Computed values

## vacancy-ordered double perovskite rubidium hexachlorotitanate(IV)
r2SCAN+rVV10 results
atomic volume: 26.5 Å³ per atom
expt.: volume = 27.13 Å³/atom (diffraction)

## RbMn2CuAs2 (space group P4/nmm)
r2SCAN+rVV10 results
atomic volume: 20.9 Å³ per atom